PBEsol+D3(BJ) predicts that InAl5N6 (P31m) ((0001) plane strained biaxially by +1.5%) has an average volume per atom of 11 Å³ per atom.
RPBE predicts that Pt3Ni3P2 (P-4m2) has an average volume per atom of 13 Å³ per atom.
PET-OMat-S+D3(BJ) (machine-learned potential) predicts that ordered W0.5Mo0.5SSe (P3m1) has an average volume per atom of 19 Å³ per atom.
PET-OMat-S (machine-learned potential) gives Mn3Ni9Ga4 (P4/mmm) an average volume per atom of 12 Å³ per atom.
MACE-MPA-0+D3(BJ) (machine-learned potential) gives ordered AlSe0.75S0.25 (P3m1) an average volume per atom of 24 Å³ per atom.
GGA-PBEsol predicts that beta-Si3N4 (P63/m) has an average volume per atom of 10 Å³ per atom. Measurements on it find a volume of 10.40 Å³/atom (295 K, diffraction).
GGA-PBEsol gives NbCrO4 (Cmcm) (remark: not the ground state) an average volume per atom of 12 Å³ per atom.
rVV10 predicts that Ge2Sc2Te5 (P-3m1) has an average volume per atom of 30 Å³ per atom.
MACE-MPA-0 (machine-learned potential) gives ordered AgScTe0.5Se1.5 (Fmm2) an average volume per atom of 30 Å³ per atom.
TPSS predicts that ordered Mg0.5Zn0.5Te (P3m1) has an average volume per atom of 32 Å³ per atom.
GGA-PBEsol predicts that ordered Ta0.5Nb0.5Bi (Pc) has an average volume per atom of 22 Å³ per atom.
PBE+U predicts that Na2ZnCrF7 (Imma) has an average volume per atom of 13 Å³ per atom.